formula; symmetry; system; method; volume per atom [Å³/atom]; measured
Sr2Pd3ZnGe4; P-4m2; -; MS1; 19.7; -
Pb2Cd3SnS6 (lead cadmium tin sulfide); P3m1; -; optB88-vdW; 23.7; -
Rb3CoH6 (rubidium cobalt hydride); Fm-3m; (111)-plane biaxial strain: -1.2%; r2SCAN; 15.1; -
Cd3S2Te; Cm; (001)-plane biaxial strain: +3%; PET-OMat-S (machine-learned potential); 30.4; -
BaAu intermetallic; Pnma; uniaxially strained by +0.75% along [010]; r2SCAN; 33.4; unstrained BaAu (Pnma): volume 32.83 Å³/atom (diffraction)
In2Ga2B4AsP7; P1; ordered, space group P1, 25% unlike pairs; r2SCAN; 16.9; -
PbZnSSe; P63mc; -; BEEF-vdW; 29.9; -
CsRb3Mg2Sn2; Pm; -; r2SCAN; 44.5; -
Ta6AlGa intermetallic; P-4m2; -; PBEsol; 17.0; -
Cd2Be4Se3Te3; P3m1; -; PBEsol; 23.0; -
Sr2Pt3AuGa4 intermetallic; P-4m2; (001)-plane biaxial strain: +1%; PBEsol; 20.1; -
PuSb; Fm-3m; +1.5% biaxial strain in the (001) plane; SevenNet-0 (machine-learned potential); 31.5; unstrained PuSb (Fm-3m): volume 30.39 Å³/atom (diffraction)
orthorhombic cesium lead bromide; -; -; PBEsol; 36.6; volume 39.66 Å³/atom (293 K, diffraction)
PdPt3Si4; P-1; -1.5% uniaxial strain along [100]; HSE06; 14.7; -
TaW2Mo13 intermetallic; P4/mmm; -; PBEsol; 15.5; -
VCr7 intermetallic; I4/mmm; under 6 GPa; TM; 11.2; -